Mg2CdTe3 (#44)
functional: r2SCAN+rVV10
shear modulus of elasticity: 13 GPa
tensile modulus: 36 GPa

Ti3AlC (#127)
functional: r²SCAN
shear modulus of elasticity: 105 GPa
tensile modulus: 260 GPa
observed: Ti3AlC (Pm-3m): shear modulus = 83.4 GPa (powder), Young's modulus = 208.9 GPa (powder)

Ca2TbRuO6 (#14)
functional: r²SCAN
shear modulus of elasticity: 74 GPa
tensile modulus: 192 GPa

Hf3ZrN4 (#166)
functional: r²SCAN
shear modulus of elasticity: 164 GPa
tensile modulus: 412 GPa

YGeTe4 (#36)
functional: r2SCAN+rVV10
shear modulus of elasticity: 13 GPa
tensile modulus: 33 GPa

ThOSe (#129)
functional: r²SCAN
shear modulus of elasticity: 64 GPa
tensile modulus: 163 GPa

Zr3S (#63)
functional: r²SCAN
shear modulus of elasticity: 59 GPa
tensile modulus: 152 GPa

YZnSn (#194)
functional: r²SCAN
shear modulus of elasticity: 49 GPa
tensile modulus: 120 GPa

Pa2MgIr2 (#127)
functional: r²SCAN
shear modulus of elasticity: 39 GPa
tensile modulus: 108 GPa

MgRu4Si3 (Im-3m)
functional: r²SCAN
shear modulus of elasticity: 137 GPa
tensile modulus: 347 GPa

FeCo4 (#87)
functional: r²SCAN
shear modulus of elasticity: 71 GPa
tensile modulus: 192 GPa

Zr2Ir (#140)
functional: r²SCAN
shear modulus of elasticity: 35 GPa
tensile modulus: 96 GPa